CuS (No. 8) / PBEsol / lowest principal resistivity ρ_min at 300 K (phonon scattering only) 17.43 μΩ cm / resistivity anisotropy ρ_max/ρ_min 12.08 / electron-phonon resistivity at 77 K in the Ziman approximation 4.88 μΩ cm / phonon-limited TCR at 300 K 0.36 % per K / Drude scattering time τ at 300 K 15.7 fs / ħω_p (PBEsol) 3.44 eV [observed: CuS (P63/mmc): plasma energy 4.02 eV (nanostructure, Drude fit)]
Sr2MnO4 (I4/mmm) / r2SCAN+U / mean atomic volume 12.8 Å^3/atom [observed: volume 12.80 Å³/atom (diffraction)]